IrTeCl in P3m1 | PET-MAD-S 1.6+D3(BJ) (machine-learned potential) (remark: without LO-TO splitting) | highest zone-center phonon frequency: 236 cm⁻¹
NaCl-type GaN | PBEsol (remark: without LO-TO splitting) | highest zone-center phonon frequency: 240 cm⁻¹ [expt.: GaN (F-43m): highest zone-centre phonon 552 cm⁻¹]
solid hydrogen peroxide (HO) in P41212, +0.8% biaxial strain in the (110) plane | r²SCAN+D3(BJ) (remark: without LO-TO splitting) | highest zone-center phonon frequency: 3362 cm⁻¹
Cd3SnSe4 in I-42m, constrained to the Cd3ZnSe4 lattice | LDA (remark: without LO-TO splitting) | highest zone-center phonon frequency: 238 cm⁻¹
Pt7Ni in Fm-3m, biaxial ε_∥ = +1%, (001) plane | MACE-MPA-0 (machine-learned potential) (remark: without LO-TO splitting) | highest zone-center phonon frequency: 196 cm⁻¹
Ta2GaC in R3m | r²SCAN (remark: without LO-TO splitting) | highest zone-center phonon frequency: 660 cm⁻¹
SrPtSn2Si in I4mm | rev-vdW-DF2 (remark: without LO-TO splitting) | highest zone-center phonon frequency: 352 cm⁻¹
BaIr2Cu in R3m, biaxial ε_∥ = -1.2%, (0001) plane | PET-OMat-S (machine-learned potential) (remark: without LO-TO splitting) | highest zone-center phonon frequency: 220 cm⁻¹
VWB2 in Amm2, under 10 GPa | PET-OMat-S (machine-learned potential) (remark: without LO-TO splitting) | highest zone-center phonon frequency: 740 cm⁻¹
SrAl2C2 in P-3m1 | PBEsol (remark: without LO-TO splitting) | highest zone-center phonon frequency: 559 cm⁻¹
PbHg5S2Te4 in P3m1, constrained to the CdHg5S2Te4 lattice | MACE-MPA-0 (machine-learned potential) (remark: without LO-TO splitting) | highest zone-center phonon frequency: 241 cm⁻¹
V4GaSn in P4/mmm, on the lattice of V4GaGe | PBEsol (remark: without LO-TO splitting) | highest zone-center phonon frequency: 370 cm⁻¹
SnClBr3 in Cc | rVV10 (remark: without LO-TO splitting) | highest zone-center phonon frequency: 314 cm⁻¹
In2Al4N3As3 in P3m1 | PBEsol (remark: without LO-TO splitting) | highest zone-center phonon frequency: 674 cm⁻¹
wurtzite-stannite Cu2CdSiSe4, uniaxial strain ∥ [100]: +2%, transverse dimensions constant | PBEsol (remark: without LO-TO splitting) | highest zone-center phonon frequency: 396 cm⁻¹
AuIn3As2Te2 in P-4m2, under 6 GPa | r²SCAN (remark: without LO-TO splitting) | highest zone-center phonon frequency: 237 cm⁻¹
GeSi2 in I-4m2 | r²SCAN (remark: without LO-TO splitting) | highest zone-center phonon frequency: 487 cm⁻¹
TeSe2 in C2/m | optB86b-vdW (remark: doubtful: it relaxed to a cell whose proportions differ from the given one's by over 8%; without LO-TO splitting) | highest zone-center phonon frequency: 171 cm⁻¹
Ga5AlSb5As in P3m1 | PET-MAD-S 1.6 (machine-learned potential) (remark: without LO-TO splitting) | highest zone-center phonon frequency: 335 cm⁻¹
In2Ga2As3Sb in P3m1, at 1 GPa | PBEsol (remark: without LO-TO splitting) | highest zone-center phonon frequency: 249 cm⁻¹
TeAsCl in P63mc, +1.2% uniaxial strain along [1-100] | HSE06+D3 (remark: without LO-TO splitting) | highest zone-center phonon frequency: 266 cm⁻¹
Sn3PtS6Se2 in P3m1, uniaxial [11-20] strain of -1.2% | rVV10 (remark: without LO-TO splitting) | highest zone-center phonon frequency: 329 cm⁻¹
TiSe in P6_3/mmc, uniaxial [0001] strain of -1% | LDA (remark: without LO-TO splitting) | highest zone-center phonon frequency: 283 cm⁻¹
In3AlNSb3 in Amm2 | PET-OMAD-S (machine-learned potential) (remark: without LO-TO splitting) | highest zone-center phonon frequency: 446 cm⁻¹
In4Al2NSbAs4 in Pm, uniaxial [100] strain of +0.5% | PBEsol (remark: without LO-TO splitting) | highest zone-center phonon frequency: 486 cm⁻¹
4H-ZnS, uniaxial [11-20] strain of -1% | PBEsol (remark: without LO-TO splitting) | highest zone-center phonon frequency: 339 cm⁻¹ [expt.: unstrained ZnS (F-43m): highest zone-centre phonon 277 cm⁻¹ (Raman scattering at room temperature)]
ZrTi2CuGa2 in I4/mmm | MACE-MPA-0 (machine-learned potential) (remark: without LO-TO splitting) | highest zone-center phonon frequency: 237 cm⁻¹
Mg2Cd2S3Se in R3m | HSE06 (remark: without LO-TO splitting) | highest zone-center phonon frequency: 375 cm⁻¹
HgAlSeBr in Cm | MACE-MPA-0 (machine-learned potential) (remark: doubtful; without LO-TO splitting) | highest zone-center phonon frequency: 464 cm⁻¹
Be3Zn2SeTe4 in R3m, uniaxial [11-20] strain of -0.75% | r²SCAN (remark: without LO-TO splitting) | highest zone-center phonon frequency: 519 cm⁻¹
NaLaGeO4 in P4/nmm, constrained to the NaLaHfO4 lattice | r²SCAN (remark: without LO-TO splitting) | highest zone-center phonon frequency: 784 cm⁻¹
BaSrAs2 in P-6m2 | PBEsol (remark: without LO-TO splitting) | highest zone-center phonon frequency: 198 cm⁻¹